Computed values

B4 Rh1 V3 (Pmmm) / DFT-PBE / volumetric mass density: 6.67 g cm⁻³ / signed distance to the hull of all other phases (positive above): 47 meV atom⁻¹ / cohesive energy: 6.56 eV per atom / N(EF): 0.78 per eV per atom
Bi2 S2 Sr1 Te2 (R-3m) / r2SCAN+rVV10 / total magnetic moment per atom: 0.00 μB per atom
Br1 Li1 O2 Te1 (P2_1/m) / r2SCAN+rVV10 / formation energy: -1.38 eV per atom
γ′-Ni3Al (Pm-3m) / DFT-PBE / formation energy: -0.43 eV per atom; vs expt.: formation enthalpy -150.8 kJ/mol (α')
Pt5CrO12 (P2/m) / DFT-r2SCAN / volumetric mass density: 7.05 g cm⁻³ / signed distance to the hull of all other phases (positive above): 90 meV atom⁻¹ / cohesive energy: 4.46 eV per atom / N(EF): 0.24 per eV per atom
H2 In1 Rb1 (C2/m) / DFT-r2SCAN / formation energy: -0.20 eV per atom
Ba2 P2 Zn1 (Ibam) / DFT-PBE / volume per atom: 28.9 A^3/atom
Fe1 Li2 O4 Si1 (P2/c) / r2SCAN+U / volumetric mass density: 3.94 g cm⁻³ / signed distance to the hull of all other phases (positive above): 126 meV atom⁻¹
O3-type NaCrS2 / r2SCAN+rVV10 / volumetric mass density: 3.28 g cm⁻³ / signed distance to the hull of all other phases (positive above): -110 meV atom⁻¹ / cohesive energy: 4.04 eV per atom; vs expt.: density 3.3 g/cm³ (caswellsilverite, calculated from cell, X-ray)
I6 Na2 Te1 (P-31c) / r2SCAN+rVV10 / total magnetic moment per atom: 0.00 μB per atom
Cs3 S3 Sb1 (R3c) / DFT-PBE / volume per atom: 41.4 A^3/atom
Cl4 Fe1 Rb1 (P2_1) / r2SCAN+U+rVV10 / calculated band gap Eg: 2.81 eV
Ge1 K1 Zn1 (P6_3/mmc) / DFT-r2SCAN / total magnetic moment per atom: 0.13 μB per atom
Li5CN3 (Cm) / DFT-r2SCAN / formation energy: -0.58 eV per atom
Ca1 N2 Zr1 (R-3m) / r2SCAN, at 300 K with vibrations / mean atomic volume at T = 300 K (r²SCAN, lattice vibrations included): 13.44 A^3/atom
Cs4BiSbCl12 (R-3m) / DFT-HSE06 / calculated band gap Eg: 1.04 eV
Ba1 Be4 P4 Sr1 (P4/mmm) / DFT-r2SCAN / total magnetic moment per atom: 0.00 μB per atom
Fe1 Li2 O3 (P3_1) / r2SCAN+U / total magnetic moment per atom: 0.67 μB per atom
Ag1 Gd2 Pd5 (P4/mmm) / DFT-r2SCAN / formation energy: -0.78 eV per atom
Cl5 Mn1 Rb2 (P4/mmm), transition: Néel / PBE force theorem, mean field / Néel temperature in the mean-field approximation (force theorem): 421 K
GdCl2 (P63/mmc) / r2SCAN+rVV10 / formation energy: -2.43 eV per atom
B1 F5 Pt1 (P4/n) / DFT-r2SCAN / total magnetic moment per atom: 0.00 μB per atom
Ni2TiSn (P63/mmc) / DFT-r2SCAN / formation energy: -0.39 eV per atom; vs expt.: Ni2TiSn (Fm-3m): formation enthalpy -187 kJ/mol, or -0.485 eV/atom (298 K, direct reaction calorimetry)
F6 Ni1 Pb1 (R-3) / DFT-r2SCAN / total magnetic moment per atom: 0.00 μB per atom
Br1 I1 Se8 (P1) / r2SCAN+D4 / total magnetic moment per atom: 0.00 μB per atom
F6 Mn1 Ru1 (R-3) / r2SCAN+U (remark: the magnetic order is undecided) / total magnetic moment per atom: 0.38 μB per atom
calcite-type TiBO3, double counting: following, kelvin: 600 / PBEsol+DMFT at 600 K / magnetic-ion contribution to the states at the poorer edge of the DMFT gap (0 if there is no gap or a wide band sets it): 92 %
ThMnCoSi2 (I4/mmm) / DFT-r2SCAN / volumetric mass density: 8.07 g cm⁻³ / signed distance to the hull of all other phases (positive above): 42 meV atom⁻¹ / cohesive energy: 5.29 eV per atom / N(EF): 0.55 per eV per atom
RbP3O8 (P-3) / DFT-r2SCAN / formation energy: -2.25 eV per atom
Fe2 Hf1 Si2 (Pbcm) / DFT-r2SCAN / volume per atom: 13.2 A^3/atom
Pt5 V11 (P-4m2) / DFT-PBE / total magnetic moment per atom: 0.00 μB per atom
Ca2 I1 P1 (R-3m) / DFT-PBE / total magnetic moment per atom: 0.00 μB per atom